Calculated properties

[rev-vdW-DF2] GeSb₂Se₂Te₂, two-dimensional structure, under an in-plane biaxial strain of +2.4% (remark: doubtful): electron affinity = 5.87 eV
[DFT (PBE)] Ca2BiTaO6 in P4/mmm: density of states within about 0.2 eV of the Fermi level = 0.098 states/eV per atom
[vdW-DF-cx] ordered W₀.₅Mo₀.₅N in P3m1, biaxial ε∥ = +0.5%, (0001) plane: density of states within about 0.2 eV of the Fermi level = 0.332 states/eV per atom
[SevenNet-0+D3(BJ) (machine-learned potential)] MgSiNSb in P3m1 (remark: doubtful: it relaxed to a cell whose proportions differ from the given one's by over 8%): shear modulus (Hill average) = 16.99 GPa, Young's modulus (Hill average) = 47.12 GPa, elastic constant C11 = 87.42 GPa, elastic constant C12 = 51.45 GPa, elastic constant C13 = 55.74 GPa, elastic constant C33 = 136.7 GPa
[DFT-LDA] TiSe2, sheet: work function = 5.53 eV
[DFT (PBE)] ZrGe₃O₈ in Cm: volume = 12.2 Å³ per atom
[DFT (PBEsol)] ScFe₅ in P6/mmm, at 2 GPa: density of states within about 0.2 eV of the Fermi level = 0.935 states/eV per atom, spin polarisation near the Fermi level = 5.92 %, largest spin moment on one atom = 1.927 μB
[DFT (PBEsol)] Ti₃C₂ MXene in P6₃/mmc: volume = 12.0 Å³ per atom
[DFT (PBEsol)] SnS in Pnma, -0.8% biaxial strain in the (010) plane: lattice constant a = 11.05 Å, lattice constant b = 4.008 Å, lattice constant c = 4.195 Å, density = 5.390 g/cm³, mean distance to the nearest neighbour = 2.620 Å, shortest distance from Sn to its first shell of neighbours = 2.620 Å [experiment: SnS (Pnma): a = 11.4, b = 4.091, c = 4.21 Å (diffraction, on the paper's own axes); unstrained SnS (herzenbergite, Pnma): density = 5.197 g/cm³ (calculated from X-ray cell)]
[RPBE] InP, biaxial ε∥ = -3%, (001) plane (remark: without LO-TO splitting): highest zone-center phonon frequency = 289 cm⁻¹ [experiment: unstrained InP (zincblende, F-43m): highest zone-centre phonon = 308.2 cm⁻¹ (4.2 K, quoted from earlier work)]
[DFT (PBE)] rock-salt LiCl in Fm3̄m: theoretical band gap = 6.25 eV [experiment: band gap = 9.4 eV]
[LAK] FeIr₂Ni in P4/mmm: density of states within about 0.2 eV of the Fermi level = 0.896 states/eV per atom, mean Fermi velocity = 3.554 10⁵ m/s, spin polarisation near the Fermi level = -0.69 %, largest spin moment on one atom = 3.327 μB
[DFT-LDA] ordered NaCl₀.₈Br₀.₂ in R3̄m: hole mass (harmonic mean over directions) = 1.091 m_e
[r2SCAN meta-GGA] ZrSiO₄ in C2: mean electron effective mass = 0.67 electron masses
[DFT (PBEsol)] MoS₂, two-dimensional structure, uniaxial strain εxx = -1.5%, x ∥ shortest lattice vector (remark: doubtful): mean electron effective mass = 0.47 electron masses
[r2SCAN meta-GGA] Hf₆CN₅ in C2/m, [100] axis strained uniaxially by +1.6%: volume = 11.8 Å³ per atom
[DFT-LDA] δ-HfN: density of states within about 0.2 eV of the Fermi level = 0.312 states/eV per atom, mean Fermi velocity = 10.74 10⁵ m/s
[revTPSS] RuCoNi in Cm: theoretical band gap = 0.00 eV
[PBE0] ordered Ge₀.₅Sn₀.₅S₀.₅Se₀.₅ in R3m (remark: doubtful: the step to a band edge, which was taken from another method's bands, may not hold here): theoretical smallest direct gap = 0.406 eV
[PET-OMat-S+D3(BJ) (machine-learned potential)] ordered In₀.₅Ga₀.₅S in P6̄m2, +2.25% equibiaxial strain in (0001), other strain components zero: energy relative to the unstrained cell = 8.126 meV/atom, mean in-plane stress, positive in tension = 2.380 GPa
[DFT (PBE)] Sc₂PbZrO₆ in Pmn2₁, +4.5% [100] uniaxial strain, lateral dimensions fixed: hole mass (harmonic mean over directions) = 2.148 m_e, uniaxial stress, positive in tension = 7.668 GPa
[PBE+D3] CdZnBr4, sheet (remark: doubtful): hole mass (harmonic mean over directions) = 0.969 m_e
[DFT (PBE)] LiInO2 in I41/amd: lowest optical phonon at the zone centre (negative if imaginary) = 117.3 cm⁻¹, mean electronic relative permittivity = 4.421, long-wavelength refractive index (mean over directions) = 2.103, birefringence (extraordinary less ordinary index) = -0.004
[SevenNet-l3i5 (machine-learned potential)] BaHfO₂S in P4/mmm, at 3 GPa: elastic constant C44 = 46.14 GPa
[GFN1-xTB (tight binding)] Ga₅AlAs₆ in P3m1: volume = 23.7 Å³ per atom
[EAM (force field)] Cu15Al4 in P4/mmm, +4.5% biaxial strain in the (001) plane, other dimensions held: energy relative to the unstrained cell = 42.30 meV/atom, mean in-plane stress, positive in tension = 11.46 GPa
[PET-OMat-S+D3(BJ) (machine-learned potential)] Ga₂Te₅ in I4/m: volume = 30.3 Å³ per atom
[DFT (PBE)] InSn in Cmme, biaxial ε∥ = -1.5%, (100) plane: longest distance from In to its first shell of neighbours = 3.514 Å, strain normal to the (100) plane = 2.393 %
[PBE+D3(BJ)] ordered Cd₀.₅Hg₀.₅I₂ in P4̄m2: lowest optical phonon at the zone centre (negative if imaginary) = 16.72 cm⁻¹, mean electronic relative permittivity = 5.349
[DFT (PBEsol)] TiTaAl₂ in Pmmm: longest distance from Al to its first shell of neighbours = 2.848 Å
[DFT (PBE)] ScTaMo₂ in P2/m, biaxial ε∥ = +2%, (001) plane: longest distance from Ta to its first shell of neighbours = 3.318 Å, strain normal to the (001) plane = -2.122 %
[DFT (PBEsol)] Ag₂GeO₃ in Cmc2₁: volume = 14.0 Å³ per atom